GGA-PBEsol run on cubic Hf1 V1 W2 (F4̄3m, cubic) (remark: doubtful: two programs disagree under PBEsol) finished: electron-phonon coupling strength λ = 0.585
PET-OMat-S (machine-learned potential) run on monoclinic ordered Ba₁.₅Sr₀.₅SnS₄ (C2, monoclinic) finished: volume = 30.6 Å3/atom
TPSS run on orthorhombic ordered AlAs₀.₂₅Sb₀.₇₅ (Pmm2, orthorhombic) finished: calculated Eg = 0.94 eV
DD-RSH-CAM run on CuGeNO (Pmc21) finished: calculated Eg = 3.23 eV
LDA run on CsSnI3 (I4/mcm) finished: calculated Eg (direct) = 0.185 eV
GGA-PBEsol run on tetragonal Co1 Fe2 Ni2 Pt1 (P4mm, tetragonal) finished: second-order elastic constant C13 = 180.7 GPa, second-order elastic constant C33 = 290.5 GPa, second-order elastic constant C44 = 113.6 GPa, largest local magnetic moment (spin contribution) = 2.696 μB, Poisson's ratio (Hill) = 0.322, longitudinal wave velocity of the polycrystalline aggregate = 5.500 km/s
GGA-PBEsol run on MgAl2GeN4 (I-42m), +3% biaxial strain in the (100) plane finished: energy relative to the unstrained structure = 14.12 meV/atom, average of the two in-plane principal stresses (tension taken as positive) = 6.547 GPa
HSE run on cubic Ag1 Cd1 Hf1 Pd1 (F4̄3m, cubic) finished: heat of formation = -0.35 eV per atom
MACE-MPA-0+D3(BJ) (machine-learned potential) run on KNbS2 (P-6m2) (remark: without LO-TO splitting) finished: top zone-centre optical mode = 400 cm-1
HSE run on NaGeAs (P63mc) finished: calculated Eg = 0.73 eV
evGW0@r²SCAN run on tetragonal Br1 O4 Sb3 (P4/mmm, tetragonal) finished: calculated Eg = 1.40 eV
EAM (force field) run on tetragonal Au1 Ti3 (P4/mmm, tetragonal), +2% biaxial strain in the (001) plane (remark: doubtful: it relaxed to a cell whose proportions differ from the given one's by over 8%) finished: volume = 18.1 Å3/atom; vs measured: unstrained Au1 Ti3 (Pm-3m): volume = 17.83 Å³/atom (diffraction)
rVV10 run on InGa2TeSe2 (P3m1), +2.4% biaxial strain in the (0001) plane finished: lowest optical-branch frequency at the BZ center (negative for an imaginary mode) = 16.42 cm-1
HSEsol run on rhombohedral Cr3 Mn1 Ta2 (R3̄m, rhombohedral) finished: volume = 13.0 Å3/atom
r²SCAN run on hexagonal Cu1 Zn1 Zr1 (P6̄m2, hexagonal), on the lattice of ZrAuCu finished: electronic DOS in a window of about ±0.2 eV centered on the Fermi energy = 0.646 states/eV per atom, average vF = 4.299 10⁵ m/s, polarization-averaged intraband plasma energy = 4.667 eV, basal-plane Drude plasma energy ħω_p = 3.225 eV, Drude plasma energy ħω_p along the c axis = 6.674 eV, ρ × λ (directional average) = 11.04 10⁻¹⁶ Ω m²
PET-OMat-S (machine-learned potential) run on cubic Co1 Sb1 Sn1 (F4̄3m, cubic) finished: heat of formation = -0.03 eV per atom
r²SCAN run on rhombohedral Co1 Pd1 Si4 (R3̄m, rhombohedral) finished: crystal density = 5.476 g/cm^3, average nearest-neighbor distance = 2.317 angstrom, lattice constant a = 3.864 angstrom, lattice constant c = 19.54 angstrom, average distance from the Pd site to its 8 nearest neighbors = 2.469 angstrom
r²SCAN run on tetragonal Fe1 N1 Sr1 (P4/nmm, tetragonal) (remark: without LO-TO splitting) finished: top zone-centre optical mode = 718 cm-1
GGA-PBEsol run on cubic AlN (F4̄3m, cubic), -1% biaxial strain in the (001) plane finished: volume = 10.4 Å3/atom; vs measured: unstrained AlN (P63mc): volume = 10.43 Å³/atom (diffraction)
MACE-MPA-0 (machine-learned potential) run on rhombohedral Cr1 F6 Zn1 (R3̄, rhombohedral), +2.4% uniaxial strain along [0001] finished: lowest optical-branch frequency at the BZ center (negative for an imaginary mode) = 99.18 cm-1
r²SCAN0 run on orthorhombic ordered In₀.₇₅Al₀.₂₅As₀.₅Sb₀.₅ (Pmm2, orthorhombic), +3% uniaxial strain along [010] finished: calculated Eg = 1.28 eV
PET-OMAD-S (machine-learned potential) run on trigonal ordered Si₀.₅Ge₀.₅ (P3̄m1, trigonal) (remark: without LO-TO splitting) finished: top zone-centre optical mode = 478 cm-1; vs measured: Si0.5Ge0.5 (diamond-type random alloy, Fd-3m): highest zone-centre phonon = 490 cm⁻¹ (film, 300 K, Raman scattering)
BEEF-vdW run on monoclinic In1 Sb2 Sc1 Se2 Te4 (Pm, monoclinic) finished: heat of formation = -0.51 eV per atom
HSE run on cubic Br6 Hf1 Rb2 (Fm3̄m, cubic) finished: heat of formation = -1.86 eV per atom
rVV10 run on PtSeSO8 (Cm), -0.8% biaxial strain in the (010) plane (remark: without LO-TO splitting) finished: top zone-centre optical mode = 1254 cm-1
PBEsol0 run on monoclinic Ba1 N2 Sr4 Te2 (C2/m, monoclinic) finished: Debye temperature ΘD from the average sound velocity = 204.6 K
TPSS run on tetragonal N2 Si1 Zn1 (I4̄2d, tetragonal) finished: heat of formation = -0.82 eV per atom
PET-OMat-S+D3(BJ) (machine-learned potential) run on triclinic Cs1 S3 Si1 (P1̄, triclinic) finished: heat of formation = -1.00 eV per atom
MACE-MPA-0 (machine-learned potential) run on YZnSbO (R-3m) finished: second-order elastic constant C44 = 29.38 GPa, Poisson's ratio (Hill) = 0.337, longitudinal wave velocity of the polycrystalline aggregate = 3.984 km/s, polycrystalline shear wave velocity = 1.976 km/s, Debye temperature ΘD from the average sound velocity = 242.1 K
PBE0 run on tetragonal BaPbO₃ (I4/mcm, tetragonal), +1% biaxial strain in the (100) plane finished: calculated Eg (direct) = 1.043 eV, energy relative to the unstrained structure = 2.088 meV/atom, average of the two in-plane principal stresses (tension taken as positive) = 2.092 GPa
HSE run on orthorhombic ordered In₀.₅Ga₀.₅Se (Pmn2₁, orthorhombic), on the lattice of InGaS2 finished: calculated Eg = 1.22 eV
PET-MAD-S 1.6 (machine-learned potential) run on kotulskite (PdTe) (P6₃/mmc, hexagonal) finished: volume = 21.9 Å3/atom; vs measured: volume = 21.17 Å³/atom (diffraction)